According to r2SCAN, AlSb (P42/mnm) has a formation energy per atom of -0.2 eV/atom. Experiment gives AlSb (F-43m) a formation enthalpy of -50.4 kJ/mol.
According to BEEF-vdW, Ru5Pt (P-62m) has a formation energy per atom of 0.0 eV/atom.
According to HSE06, CdSb2 (P43212) has a formation energy per atom of -0.1 eV/atom.
At the PBEsol level, NaRuPb2O6 (R3) shows a formation energy per atom of -1.2 eV/atom.
According to r2SCAN+rVV10, SrCo2Sn2 (I4/mmm) has a formation energy per atom of -0.1 eV/atom.
At the PET-OMat-S (machine-learned potential) level, Y4AsP2Se (P2/m) shows a formation energy per atom of -1.7 eV/atom.
At the MACE-MPA-0 (machine-learned potential) level, VMo2W3 (P4/mmm) shows a formation energy per atom of -0.1 eV/atom.
According to r2SCAN+SOC, BaAuSi3 (I4mm) has a formation energy per atom of -0.4 eV/atom.